DFT results

| Compound | Space group | Case | Theory | Remark | Bulk modulus B0 [GPa] | measured |
|---|---|---|---|---|---|---|
| Co3Cu3Ni2 | Pmm2 | - | PET-OMat-S (machine-learned potential) | - | 179 | - |
| Rh | Fm-3m | - | revPBE | - | 244 | bulk modulus 270 GPa (fcc) |
| WSi2O6 | C222 | - | PBEsol | - | 78 | - |
| ordered Cs0.5K0.5I | R-3m | at 2 GPa | PBEsol | - | 20 | - |
| KAlZr2O6 | Amm2 | - | SevenNet-0 (machine-learned potential) | - | 61 | - |
| ordered Sn0.125Si0.875 | P-43m | - | PBE | - | 78 | - |
| ScInAlN3 | Cm | - | PET-OMAD-S (machine-learned potential) | - | 152 | - |
| ScInYGaN4 | P2/m | - | PBEsol | - | 174 | - |
| MgCoO2 | R-3m | - | PET-OMat-S (machine-learned potential) | - | 145 | - |
| ordered Sn0.25Si0.75 | P-4m2 | on the lattice of GeSi3 | PBEsol | - | 123 | - |
| BeSc3PS4 | P-43m | - | PBE | - | 81 | - |
| In2Al5P2Sb5 | Cm | - | PET-OMat-S (machine-learned potential) | - | 50 | - |
| TaSiCSn | Pmn21 | - | MACE-MPA-0 (machine-learned potential) | doubtful: it relaxed to a cell whose proportions differ from the given one's by over 8% | 131 | - |
| CoPtPd | P3m1 | - | PET-OMat-S (machine-learned potential) | - | 187 | - |
| Pb5Ge7 | P3 | - | LDA | - | 50 | - |
| Ba2BiNbO6 | P4/mmm | - | SevenNet-l3i5 (machine-learned potential) | - | 106 | - |
| ThFe2H2 | P6/mmm | - | PET-OMat-S (machine-learned potential) | - | 109 | - |
| SrOs4Sb12 | Im-3 | - | PET-OMAD-S (machine-learned potential) | - | 92 | - |
| β-AgMgSb | P4/nmm | - | PBE | - | 50 | - |
| Ir3Pd | Pm-3m | on the lattice of Ni3Pd | PET-OMat-S (machine-learned potential) | - | 766 | - |
| SiGe | Imm2 | - | PBEsol | - | 81 | - |
| hexagonal TaSi2 | - | - | PET-OMat-S (machine-learned potential) | - | 180 | bulk modulus 192.5 GPa (295 K, resonant ultrasound spectroscopy) |
| NaLaSn2O6 | P4/mmm | - | PBE | - | 145 | - |
| CdHgSeTe | P3m1 | - | PBE+D3(BJ) | - | 46 | - |